First-principles data

compound; space group; method; mean atomic volume [Å³ per atom]; experiment
rhombohedral Mg₃Hg₁₂VSe₁₆; R3m; r2SCAN+rVV10; 28.2; -
tetragonal LiMg₆NiO₈; I4/mmm; r2SCAN+U; 9.1; -
orthorhombic In₃₂TeSe₃₂S₁₅; Imm2; HSEsol; 33.1; -
trigonal Y₂ScS₃; P-3m1; GGA-PBEsol; 19.2; -
hexagonal SrPt₃Cu₂; P6/mmm; r²SCAN; 17.4; -
LiPuGa4; P-6m2; r2SCAN+rVV10; 18.5; -
tetragonal V₅Ge; P4₂/mmc; revTPSS; 13.1; -
tetragonal Fe₁₀GaAl₅; I422; r²SCAN; 12.6; -
DyBiBr6; C2; r2SCAN+rVV10; 34.7; -
triclinic Sr₇Zr₈Sb(BO₃)₁₆; P1; r2SCAN0; 12.1; -
MgHf5N6; C2/m; GGA-PBEsol; 11.2; -
orthorhombic RbDyCdSe₃; Cmcm; r2SCAN+rVV10; 29.3; -
hexagonal MnRhAs; P-62m; r²SCAN; 15.0; volume 15.02 Å³/atom (diffraction)
Ca3AlSb3; Pnma; r²SCAN; 29.7; -
cubic Ba₂₄CrW₇O₄₈; Fm-3m; HSE; 17.1; -
D019 ZrNi₃; -; r²SCAN; 12.8; volume 13.27 Å³/atom (diffraction)